- Cu₃Pd₂Sr₃ (space group #63): r2SCAN calculated bandgap 0.00 eV
- cubic KClO₄ (space group #216): HSE06 calculated bandgap 7.14 eV; vs measured: KClO4 (Pnma): band gap = 6.0 eV (approximate value)
- LiRbCsI₃ (space group #63): HSE06 calculated bandgap 4.77 eV
- TlLiO₂ (space group #141): GW (G0W0@r²SCAN) calculated bandgap 1.29 eV
- PuIn₂CsI₆ (space group #1): r²SCAN+U calculated bandgap 0.91 eV
- Sr3OSe2 (space group C2/c): HSE06 calculated bandgap 3.57 eV
- HgIF (space group #11): HSE06 calculated bandgap 1.74 eV
- IrSrO₃ (space group #194): HSE06 calculated bandgap 0.00 eV; vs measured: IrSrO3 (Pnma): band gap = 0 eV (a metal, no gap)
- PuScTlBr₆ (space group #163): r²SCAN+U calculated bandgap 0.10 eV
- VTa₂Ra₃O₉ (space group #164): HSE06 calculated bandgap 2.32 eV
- NiTi₂P₂ (space group #194): r2SCAN calculated bandgap 0.00 eV
- Rb3Fe(PO4)2 (space group C2/m): HSE06 calculated bandgap 3.44 eV